At the PBE level, a nanosheet of PtTe2 shows an electron affinity of 4.04 eV.
According to PBE+D3(BJ), GeCP2H5I3 (#38) has a CBM effective mass of 0.35 m₀.
According to WC, fcc Pt has a DOS near EF (about ±0.2 eV) of 1.837 states/eV per atom and an average vF of 4.165 10⁵ m/s.
According to AM05, zinc-blende GeSi (#216) has a bulk modulus B of 80 GPa.
At the GFN1-xTB (tight binding) level, AlGa2In3N6 (#156) (remark: without LO-TO splitting) shows an ω_max(Γ) of 501 cm⁻¹.
At the PET-MAD-S 1.6 (machine-learned potential) level, rock-salt NSc (#225) (uniaxial ε_[110] = +2.4%, ε⊥ = 0) (remark: without LO-TO splitting) shows an ω_max(Γ) of 366 cm⁻¹. As measured, NSc (Fm-3m) has a highest zone-centre phonon of 340.7 cm⁻¹ (film, spectroscopic ellipsometry).
According to SevenNet-0 (machine-learned potential), GeSi3Sn6 (#8) has a bulk modulus B of 50 GPa.
At the PET-OMAD-S (machine-learned potential) level, BaSi2 (P6/mmm) shows a Voigt–Reuss–Hill shear modulus of 16.45 GPa, a Young's modulus (Voigt–Reuss–Hill average) of 44.45 GPa, an elastic constant C11 of 63.65 GPa, an elastic constant C12 of 55.74 GPa, an elastic constant C13 of 30.58 GPa and an elastic constant C33 of 86.64 GPa.
At the PBE level, PtNiGeSi (Pm) (+0.75% uniaxial strain along [010]) shows a cell parameter a of 4.989 Å, a unit-cell parameter b of 3.427 Å, a unit-cell parameter c of 6.678 Å, a density of 10.31 g/cm^3, a mean NN distance of 2.422 Å and a shortest center-to-vertex distance in the Pt coordination polyhedron of 2.457 Å.
At the r2SCAN level, famatinite AlAs4Ga3 ((100) in-plane biaxial strain of +1.5%) shows a wavenumber of the lowest-lying optical phonon at the Brillouin zone centre (negative if imaginary) of 84.71 cm⁻¹.
According to PBE+D3(BJ), CaCd2Cl8Mg (#10) (strained +2.25% in shear between [010] and [100]) has a mean NN distance of 2.601 Å, a shortest center-to-vertex distance in the Cd coordination polyhedron of 2.634 Å and a longest Cd–X distance (X = first-shell neighbor) of 2.677 Å.
At the r2SCAN level, NV (#194) shows a DOS near EF (about ±0.2 eV) of 0.447 states/eV per atom and an average vF of 2.788 10⁵ m/s.
According to HSE06, a sheet of MnBi2Te4 (remark: doubtful: the step to a band edge, which was taken from another method's bands, may not hold here) has a calculated E_gap of 1.48 eV.
At the Tersoff (force field) level, wurtzite AsGa (#186) shows an atomic volume of 22.6 A^3/atom. When AsGa (F-43m) is measured, the volume is 22.59 Å³/atom (diffraction).
According to MACE-MPA-0 (machine-learned potential), Nb2FePt3 (R-3m) (remark: not the ground state) has a Voigt–Reuss–Hill shear modulus of 106.9 GPa, a Young's modulus (Voigt–Reuss–Hill average) of 274.4 GPa, an elastic constant C11 of 370.1 GPa, an elastic constant C12 of 140.3 GPa, an elastic constant C13 of 131.2 GPa and an elastic constant C33 of 355.1 GPa.
According to PET-OMAD-S+D3(BJ) (machine-learned potential), CuLaOS (#129) (remark: doubtful: it relaxed to a cell whose proportions differ from the given one's by over 8%) has a wavenumber of the lowest-lying optical phonon at the Brillouin zone centre (negative if imaginary) of 34.07 cm⁻¹.
At the MACE-MPA-0 (machine-learned potential) level, LaLuO3 (P3m1) (+1% biaxial strain in the (0001) plane) shows a ΔE vs. the undeformed cell of 1.919 meV/atom and an average in-plane stress (tensile positive) of 2.080 GPa.
According to EAM (force field), Fe3Ni4 (#12) has an atomic volume of 10.7 A^3/atom.
According to MACE-MPA-0 (machine-learned potential), HfO8SiSn2 (#6) has an atomic volume of 11.4 A^3/atom.
At the revPBE level, O6PbSrZr2 (#121) shows a calculated lowest direct band-gap energy E_dir of 3.434 eV.
At the PBE level, Mo2W3 (#69) ((001) in-plane biaxial strain of -3%) (remark: doubtful) shows a ΔE vs. the undeformed cell of 50.05 meV/atom.
At the MACE-MPA-0 (machine-learned potential) level, a nanosheet of S2W (under an in-plane biaxial strain of +3%) shows a ΔE vs. the undeformed cell of 22.30 meV/atom and an avg. in-plane σ2D (tension > 0) of 3.621 N/m.
At the r2SCAN level, HNi2 (#166) (magnetic ordering: ferromagnetic) (remark: doubtful: it includes the strain energy of another functional's geometry) shows an E_f of 0.05 eV per atom. When NiH0.5 (alloy) is measured, the formation enthalpy is -2.2 kJ/mol (298 K, calorimetry).
According to PBE, HfPSbW (#44) ((001) in-plane biaxial strain of +1.2%) (remark: doubtful) has an average vF of 3.867 10⁵ m/s.
At the r2SCAN+rVV10 level, BN (#42) (external pressure of 4 GPa) shows an atomic volume of 8.2 A^3/atom. In experiments on BN (F-43m) at ambient pressure, the volume is 5.91 Å³/atom (diffraction).
At the PBEsol level, B2 AlFe (-1% uniaxial strain parallel to [001]) shows a density of 5.986 g/cm^3, a mean NN distance of 2.462 Å, a shortest center-to-vertex distance in the Al coordination polyhedron of 2.462 Å, a longest Al–X distance (X = first-shell neighbor) of 2.462 Å and a mean transverse strain ε_trans of 0.341 %. Measurements on unstrained AlFe (Pm-3m) find a density of 5.56 g/cm³.
At the PBEsol level, AuBiMo2O6 (#25) shows an E_f of -1.37 eV per atom.
According to PBE, C3NbTaTi (#156) (remark: doubtful: it includes the strain energy of another functional's geometry) has an E_f of -0.74 eV per atom.
At the PBE+D3(BJ) level, S2SeTeTi2 (#156) (in the unit cell of Sn2S2SeTe) shows a mean NN distance of 2.561 Å and a mean bond length between the Ti site and its 6 nearest neighbours of 2.610 Å.
At the CHGNet 0.3.0 (machine-learned potential) level, CdNb (#51) ((001) in-plane biaxial strain of +1%) shows a ΔE vs. the undeformed cell of 1.937 meV/atom and an average in-plane stress (tensile positive) of 1.585 GPa.
At the CHGNet 0.3.0 (machine-learned potential) level, Cd4HgSe5 (I-4m2) (+2% biaxial strain in the (100) plane) shows an atomic volume of 30.4 A^3/atom.
At the GLLB-SC level, zinc-blende GaP (F-43m) (-1.2% biaxial strain in the (001) plane) shows a CBM effective mass of 0.31 m₀. Experimentally, GaP (F-43m) has an electron mass of 0.25 m_e (n-type, cyclotron mass, B along [100], pulsed-field cyclotron resonance).